First-principles data

Co2TaSi2 (I4/mmm), -1.2% biaxial strain in the (100) plane by PET-OMat-S (machine-learned potential) -> E_strain 3.985 meV/atom, mean in-plane stress σ_∥ (positive = tensile) -4.087 GPa
In4GaP3As2 (No. 44) by GGA-PBEsol -> volume 25.3 Å³/atom
Ca4MgSe5 (R-3m) by GGA-PBEsol -> E_form -1.88 eV atom⁻¹
Zr2Mo3Ni (R-3m) by HSE -> E_form -0.08 eV atom⁻¹
Pt2CuAl (P2/m), -2% uniaxial strain along [001] by r²SCAN -> lattice parameter a 4.342 angstrom, lattice constant b 2.937 angstrom, c 4.730 angstrom, crystal density 14.07 g/cm^3, mean nearest-neighbour distance 2.610 angstrom, shortest Pt–X distance (X in the first shell) 2.610 angstrom
InCdCrBr6 (No. 149) by r²SCAN (remark: doubtful: it includes the strain energy of another functional's geometry) -> E_form -1.10 eV atom⁻¹
Fe2Rh8Zn2SnPb3 (No. 139), +1.6% uniaxial strain along [001] by GGA-PBEsol -> N(E) within ~0.4 eV of E_F 0.680 states/eV per atom, near-E_F spin polarization -53.04 %, maximum site-projected spin moment 3.160 μB, E_strain 1.296 meV/atom, axial stress under uniaxial loading (tensile positive) 1.756 GPa
Fe4CoPt3 (No. 123) by r²SCAN -> N(E) within ~0.2 eV of E_F 0.541 states/eV per atom, near-E_F spin polarization -54.38 %, maximum site-projected spin moment 3.310 μB
MnFe5PtCo (No. 38), at 5 GPa by TASK -> N(E) within ~0.2 eV of E_F 0.441 states/eV per atom, near-E_F spin polarization -46.67 %, maximum site-projected spin moment 3.524 μB
TiAl7 (Fm-3m), -1% biaxial strain in the (001) plane by r²SCAN -> N(E) within ~0.2 eV of E_F 0.593 states/eV per atom, E_strain 1.509 meV/atom, mean in-plane stress σ_∥ (positive = tensile) -1.414 GPa
Heusler Co2FeGe (Fm-3m) by DFT-LDA -> elastic stiffness coefficient c12 228.8 GPa, elastic stiffness coefficient c44 124.6 GPa, maximum site-projected spin moment 2.623 μB, ν (Hill average) 0.417, longitudinal sound speed in the polycrystalline material 5.496 km/s, polycrystalline shear wave velocity 2.078 km/s
BaPbSn2O6 (No. 38), -0.5% biaxial strain in the (001) plane by GGA-PBEsol -> volume 13.8 Å³/atom
ordered Hf0.75Ti0.25P (No. 13) by MACE-MPA-0 (machine-learned potential) -> E_form -1.22 eV atom⁻¹
Sn6AlGa2N3 (No. 12) by GAM -> N(E) within ~0.4 eV of E_F 0.329 states/eV per atom
W2Fe3Si (No. 194), spins up-up-down by WC -> magnetization M 0.14 μB/atom
BiSeI (No. 11), -0.5% biaxial strain in the (100) plane by r2SCAN+D3(BJ) -> largest I–ligand distance in the first coordination shell 3.306 angstrom, out-of-plane strain normal to (100) 0.700 %
rocksalt YSe by M06-SX -> N(E) within ~0.2 eV of E_F 0.401 states/eV per atom, ⟨v_F⟩ 10.61 10⁵ m/s
CrSn2 (No. 70) by r2SCAN+rVV10 -> N(E) within ~0.4 eV of E_F 0.688 states/eV per atom
CdHg3S2TeSe (Imm2), Imm2 order with 50% unlike pairs by HSE (remark: doubtful: it includes the strain energy of another functional's geometry) -> relative energy vs. Amm2 ordering -7.493 meV/atom
Pu2O2S (No. 164), +1.6% uniaxial strain along [0001] by optPBE-vdW -> volume 17.6 Å³/atom; vs experimental value: unstrained Pu2O2S (P-3m1): volume = 18.13 Å³/atom (diffraction)
PuIn3 (No. 123) by r²SCAN (remark: not the ground state) -> E_form -0.43 eV atom⁻¹
BaCa2ScO4F (No. 140) by SevenNet-0 (machine-learned potential) (remark: without LO-TO splitting) -> ω_max(Γ) 637 cm^-1
ordered Hf0.2Ti0.8N (No. 139) by GGA-PBEsol -> N(E) within ~0.2 eV of E_F 0.407 states/eV per atom, shear modulus (VRH average) 188.1 GPa, Hill Young's modulus E_H 463.6 GPa, elastic stiffness coefficient c11 530.8 GPa, elastic stiffness coefficient c12 221.5 GPa, elastic stiffness coefficient c13 126.6 GPa; vs experimental value: Hf0.2Ti0.8N (alloy, Fm-3m): Young's modulus = 447 GPa (film, Berkovich nanoindentation)
Hg7O3Cl2 (No. 57), +2% biaxial strain in the (001) plane, other dimensions held by GGA-PBEsol -> E_strain 5.771 meV/atom, mean in-plane stress σ_∥ (positive = tensile) 1.976 GPa